Simulation summary

Q: What does rVV10 give for C2N2Te3 (Pnma)?
A: The atomic volume is 25.5 Å3/atom.

Task: estimate the MACE-MPA-0 (machine-learned potential) result for alpha-Ga$_2$O$_3$ (+2.4% biaxial strain in (10-10), no Poisson relaxation).
Answer: strain energy 14.53 meV per atom and average in-plane stress (tensile positive) 9.206 GPa

Task: estimate the r2SCAN result for triclinic Ba$_2$MnN$_3$ (P-1, #2).
Answer: highest spin magnetic moment among all atomic sites 1.207 μ_B

Task: estimate the PBEsol result for Hf3TiPt6 (Amm2) (+1% biaxial strain in the (001) plane).
Answer: mean density of states in a window of roughly ±0.2 eV centred on E$_F$ 0.499 states/eV per atom, strain energy 3.640 meV per atom and average in-plane stress (tensile positive) 3.573 GPa

Q: What does PBEsol give for CdC2N2S2 (C2/c)?
A: The heat of formation is 0.14 eV/atom.
When CdC2N2S2 (phase not stated) is measured, the formation enthalpy is 12.43 kcal/mol, or 0.077 eV/atom (298 K).

Q: What does PBEsol+DMFT give for monoclinic VSn$_2$Se$_6$ (C2/m, #12)?
A: The theoretical electronic band gap is 0.00 eV.

Q: What does PET-MAD-S 1.6 (machine-learned potential) give for orthorhombic Sb$_2$O$_3$ (Pccn, #56) (uniaxially strained by -2.25% along [001])?
A: The strain energy is 2.522 meV per atom and the longitudinal stress in uniaxial tension (+) or compression (−) is -2.148 GPa.

Task: estimate the r2SCAN result for CuGeP2 (Cm).
Answer: mean density of states in a window of roughly ±0.4 eV centred on E$_F$ 0.299 states/eV per atom and energy relative to the ordered I-42d structure 15.60 meV per atom

Q: What does r2SCAN give for tetragonal Ti$_4$CoCu$_8$Al$_3$ (P4/mmm, #123) (under an applied pressure of 16 GPa)?
A: The atomic volume is 12.2 Å3/atom.

Task: estimate the LDA result for Ti2Ru (P-3m1).
Answer: total magnetic moment per atom 0.23 μ_B/atom

Task: estimate the r2SCAN result for tetragonal Hf$_2$GeSiO$_8$ (I-4, #82) (+1.5% biaxial strain in (001), no Poisson relaxation) (remark: doubtful).
Answer: directional harmonic mean hole mass ⟨1/m$_h$*⟩⁻¹ 1.560 m_e and strain energy 8.041 meV per atom

Task: estimate the HSE06 result for rhombohedral Si$_5$GeSn$_4$ (R3m, #160) (remark: doubtful).
Answer: theoretical E$_g$^dir 0.296 eV

Task: estimate the WC result for hexagonal SiP$_2$O$_7$ (P6$_3$/m, #176).
Answer: theoretical electronic band gap 6.07 eV

Task: estimate the r2SCAN+rVV10+SOC result for tetragonal Mo$_6$SnGa (P4/mmm, #123).
Answer: atomic volume 15.8 Å3/atom

Task: estimate the r2SCAN result for orthorhombic K$_2$BaIrO$_5$ (Immm, #71) (under an applied pressure of 4 GPa).
Answer: unit-cell edge length a 3.811 Å, unit-cell edge length b 5.817 Å, cell parameter along the c axis 12.32 Å, crystallographic density D$_x$ 5.933 g/cc, nearest-neighbor distance averaged over all atoms 2.172 Å and shortest Ir nearest-neighbour distance 1.905 Å

Q: What does vdW-DF-C09 give for alpha-WCl$_6$?
A: The atomic volume is 23.4 Å3/atom.
Measurements on it find a volume of 25.50 Å³/atom (diffraction).

Task: estimate the HSE06 result for LuBiAl2O6 (P4/mmm).
Answer: theoretical electronic band gap 4.27 eV

Q: What does r2SCAN give for tetragonal RuCoIr$_6$ (P4/mmm, #123)?
A: The atomic volume is 13.7 Å3/atom.

Q: What does r2SCAN give for tetragonal PtZn$_8$ (I4/mmm, #139) ((001) biaxial strain, ε = +1%)?
A: The atomic volume is 14.1 Å3/atom.

Q: What does LDA give for L21 FeCo$_2$Ge (-3% biaxial strain in (110), no Poisson relaxation)?
A: The total magnetic moment per atom is 1.23 μ_B/atom.
When unstrained FeCo2Ge (Fm-3m) is measured, the net moment is 1.44 μB/atom.

Q: What does r2SCAN give for tetragonal La$_2$Fe$_2$O$_3$S$_2$ (I4/mmm, #139) (uniaxially strained by +1.2% along [110])?
A: The spin polarisation near the Fermi level is -99.82 %, the highest spin magnetic moment among all atomic sites is 3.547 μ_B, the strain energy is 1.116 meV per atom and the longitudinal stress in uniaxial tension (+) or compression (−) is 1.957 GPa.
As measured, unstrained La2Fe2O3S2 (anti-Sr2MnO2Mn2Sb2 type, tetragonal, I4/mmm) has an ordered moment of 3.3 μB (for Fe, 1.8 K, neutron powder diffraction).

Q: What does r2SCAN give for double perovskite Sr$_2$CuWO$_6$ (+1.5% biaxial strain in (100), no Poisson relaxation)?
A: The nearest-neighbor distance averaged over all atoms is 2.084 Å, the shortest Sr nearest-neighbour distance is 2.672 Å and the largest Sr–ligand distance in the first coordination shell is 2.745 Å.

Task: estimate the r2SCAN+D3(BJ) result for rhombohedral Sr$_2$TeI$_2$ (R-3m, #166).
Answer: heat of formation -2.14 eV/atom

Task: estimate the r2SCAN result for monoclinic Cd$_4$SeSPo$_2$ (C2, #5).
Answer: theoretical electronic band gap 0.36 eV